Simulation summary

Compound & Space group & Case & Method & Remark & Result & observed \\
\hline
Hg$_5$S$_3$Se$_2$ & R3m & - & HSE06 & - & theoretical energy gap 0.00 eV & - \\
LaGe$_5$ & Immm & - & vdW-DF-cx & - & electronic density of states near the Fermi level (within about 0.4 eV) 0.421 states/eV per atom & - \\
AuGaSSe & P6$_3$mc & - & HSE06+D3(BJ) & - & bulk modulus 32 GPa & - \\
zinc-blende ZnS & F$\bar{4}$3m & biaxial ε$_∥$ = +0.5%, (111) plane & MS-PBEl & - & volume 20.3 Å^3/atom & unstrained ZnS (F-43m): volume = 19.78 Å³/atom (diffraction) \\
antifluorite Mg$_2$C & - & - & PET-OMat-S (machine-learned potential) & - & volume 13.6 Å^3/atom & - \\
CaAg3Si2 & Cmmm & on the lattice of CaAg3Ga2 & vdW-DF2 & - & theoretical energy gap 0.00 eV & - \\
CuAl$_2$AsS$_2$ & I$\bar{4}$m2 & - & WC & - & volume 19.7 Å^3/atom & - \\
RbLiMgS2 & I-4m2 & - & PBEsol & - & lowest zone-center optical phonon frequency (negative if imaginary) 59.56 cm^-1; average high-frequency dielectric constant 3.856; n$_{avg}$ (long-wavelength limit, mean over directions) 1.964; birefringence Δn (n$_e$ − n$_o$) -0.074 & - \\
BaSr$_2$S$_3$ & Immm & - & WC & doubtful: it includes the strain energy of another functional's geometry & formation energy from the elements -1.99 eV per atom & - \\
HfAlC$_2$ & P4/mmm & -1.2% uniaxial deformation along [001] & PET-MAD-S 1.6 (machine-learned potential) & - & volume 11.1 Å^3/atom & - \\
SrCaAl & P4/nmm & - & r2SCAN+D3(BJ) & - & electronic density of states near the Fermi level (within about 0.2 eV) 0.863 states/eV per atom & - \\
PbSnO3 & R-3c & - & MACE-MPA-0 (machine-learned potential) & - & formation energy from the elements -1.54 eV per atom & - \\